Measurements on LaCuO2 (R-3m) find a highest zone-centre phonon of 652 cm⁻¹ (3-layer polytype, powder, Raman). At the r2SCAN+U level, delafossite LaCuO2 (R-3m) shows a highest zone-centre vibrational wavenumber excluding the longitudinal-optical (LO) shift of 637 cm⁻¹, a relative contribution of the strongest band to the total infrared intensity of 60 %, an integrated intensity of the strongest infrared band of 1325 km/mol per formula unit, a total IR intensity per unit volume of 30.38 km/mol per Å³ and a wavenumber of the most intense infrared absorption band of 280 cm⁻¹.
According to HSE06, Pb3Ge10Te10S3 (R3) has a calculated energy band gap of 0.99 eV.
At the HSEsol level, CdZn3Te4 (P-43m) shows a calculated energy band gap of 1.96 eV.
At the r2SCAN level, the (110) face of Bi2CdO4 (P42/mbc) shows an ionization potential (IP) of 6.34 eV.
According to AMSET without the carriers' screening of phonons (r2SCAN's bands fitted to HSE06's, with spin-orbit coupling), stannite Cu2ZnSiTe4 (temperature: 600, bands: hse06, carriers: holes, doping: 19) has an AMSET-predicted Seebeck coefficient α at n_h = 10¹⁹ cm⁻³ and T = 600 K of 346 μV/K, an AMSET power factor S²σ at optimal hole doping at 600 K of 30.4 μW/(cm K²), an AMSET best-axis power factor S²σ at optimal hole doping at 600 K of 30.7 μW/(cm K²), an AMSET peak σS² along the most favorable axis divided by σS² along the least favorable axis at equal p-type doping and 600 K of 1.0 and a maximum p-type thermoelectric figure of merit at 600 K (assumed κ_L) of 1.04.
According to Boltzmann equation in PET-OMat, on a structure that the potential relaxed and DFT didn't, Sr3UO6 (tristrontium uranate) (R-3) (temperature: 600) has a ratio of coherences' conductivity κ_C to total lattice thermal conductivity at 600 K (Boltzmann equation, machine-learned force field) of 17.00 %, a fractional four-phonon scattering rate Γ_4/Γ_tot of heat-carrying phonons at 600 K from the Boltzmann transport equation (BTE) using an ML interatomic potential of 7.0 %, a phonon mean free path at which the normalized cumulative κ_L reaches 0.5 (BTE with an MLFF, T = 600 K) of 27.0 nm, a BTE-calculated a-axis lattice thermal conductivity κ_L at T = 600 K using a machine learning potential (MLP) of 2.62 W/mK, a κ_L along b at 600 K (BTE, MLIP) of 2.62 W/mK and a κ_L,c(600 K) from MLIP + phonon BTE of 2.33 W/mK.
According to r2SCAN, Ba3AgHBrF3 (Imm2) has a ρ of 5.08 g/cm3 and a crystal binding energy relative to isolated atoms of 4.30 eV atom⁻¹.
At the r2SCAN+rVV10 level, Mg2GeS4 (Fd-3m) shows an atomic volume of 19.4 Å³ per atom.
According to r2SCAN, Sc2SiS (I41/amd) (spin-orbit: if heavy) has a minimum over directions of the phonon-limited resistivity ρ at 300 K (r2SCAN, with SOC correction if any) of 23.10 μΩ·cm, a resistivity along the most resistive direction divided by that along the least resistive (r²SCAN, any spin-orbit correction included) of 1.01, an electrical resistivity due to phonon scattering at 77 K in the Ziman approximation, using r2SCAN with any correction for spin-orbit interaction of 1.75 μΩ·cm, a relative increase in electron-phonon resistivity with temperature at 300 K in r²SCAN (spin-orbit correction included, if any) of 0.418 % per K, a r2SCAN Drude scattering time τ of electrons at 300 K, including any SOC correction of 32.0 fs and a ħω_p (r²SCAN) of 2.56 eV.
According to r2SCAN, Cr4TiMoN6 (Pmmn) has a ρ of 6.58 g/cm3, an energy relative to the most stable decomposition products of 22 meV/atom, a crystal binding energy relative to isolated atoms of 5.38 eV atom⁻¹ and a total DOS at the Fermi energy of 0.05 per eV per atom.
At the r2SCAN+U level, NaCu2O4 (I41/a) shows a largest atomic magnetic moment of 0.22 μB, a saturation magnetization of 0.15 T, an absolute DOS spin polarization at E_F of 100 % and an energy of the lowest non-ferromagnetic order relative to the ferromagnetic state of 8.3 meV per magnetic atom.
According to r2SCAN+rVV10, LiMg4Pd4GeSb3 (R3m) has a lowest plasma energy ħω_p over all polarisations of 4.88 eV, an E_p,mid/E_p,max of the three principal plasma energies of 0.99, a flat-surface solar absorptance of 37 %, a daylight transmittance at a film thickness of 10 nm of 83 %, a localized surface plasmon resonance quality factor −ε_1/ε_2 at 633 nm of 1.36 and an optical reflectance for 633 nm light of 56 %.
According to r2SCAN, ScNi4In (F-43m) has an incompressibility of 164 GPa.
At the HSE06 with independent particles level, ScNbO4 (scandium niobate) (I41md) (wavelength: 193) shows an optical absorption coefficient at 193 nm (HSE06 bands) of 78.98 per μm, a HSE06 high-frequency dielectric constant in the independent-particle approximation of 4.52 and an Abbe value based on the HSE06 electronic structure of 26.3.
At the HSE06 level, CaGa2As2 (R-3m) shows a calculated E_g (direct) of 0.51 eV.
At the r2SCAN level, Mg2NbB6 (P6/mmm) shows a ρ of 4.03 g/cm3, an energy relative to the most stable decomposition products of 10 meV/atom, a crystal binding energy relative to isolated atoms of 5.62 eV atom⁻¹ and a total DOS at the Fermi energy of 0.20 per eV per atom.
According to TASK, Na2InIrS4 (P2/c) has a calculated energy band gap of 2.47 eV.
According to r2SCAN+U, SrCu10O6 (C222) has a four-phonon scattering fraction for heat-carrying modes at 300 K from the Boltzmann transport equation with r2SCAN+U of 21.8 %.
According to r2SCAN+rVV10, NaSbTeO6 (P42nm) has a ΔE_f of -1.45 eV atom⁻¹.
According to PBEsol, Nb2B2C (R-3m) has an electron-phonon-coupling-weighted log-average phonon energy of 30.6 meV, a London penetration depth λ_L in the clean limit of 42 nm, an intrinsic coherence length ξ_0 of 49 nm, a relative spread of the superconducting gap Δ_k across the Fermi surface of 36 % and a λ⟨ω²⟩ of 1350 meV².
According to r2SCAN+U, Pb2MoO4 (P-421c) has a ρ of 7.93 g/cm3 and an energy relative to the most stable decomposition products of 16 meV/atom.
According to derived from first-order quasi-harmonic phonons in HSE06 (with r2SCAN's k-mesh correction), sinoite (disilicon dinitride oxide) has an adiabatic-to-isothermal elastic relaxation strength at 300 K with the HSE06 hybrid functional of 0.13 parts per thousand.
At the PBEsol level, TiGe2 (titanium digermanide) (P6222) shows an incompressibility of 128 GPa.
According to r2SCAN, ScCu3Al2 (P63/mmc) has an atomic volume of 14.5 Å³ per atom.
At the revTPSS level, Ga2Al3 (R-3m) shows a calculated energy band gap of 0.00 eV.
At the r2SCAN level, the (331) face of Cs2SnH6 (Fm-3m) shows an E_surf of 0.11 J/m².
According to HSE06+D3, InGaTe2 (Cm) has a calculated energy band gap of 1.34 eV.
According to r2SCAN, Mg2GaSbN4 (Pc) has a ΔE_f of -0.58 eV atom⁻¹.
According to HSE06, β-Ca3Al2N4 has a magnetization M of 0.00 Bohr magnetons per atom.
At the r2SCAN, from the optical spectrum level, Mg2CuGa4 (P4/mmm) shows a plasma frequency of the conduction electrons of 7.77 eV.
At the at 0 K, the Pockels tensor level, YCu3Sc2S6 (Pnma) shows a maximum r_ij^S of 0.00 pm/V, a maximum clamped n³r/ε (ε along the applied field) of 0.00 pm/V and a clamped Pockels figure of merit n³r maximised over direction of 0.0 pm/V.
According to r2SCAN, In4Se5 (P-3m1) has a ρ of 6.08 g/cm3, an energy relative to the most stable decomposition products of 61 meV/atom, a crystal binding energy relative to isolated atoms of 3.10 eV atom⁻¹ and a total DOS at the Fermi energy of 0.22 per eV per atom.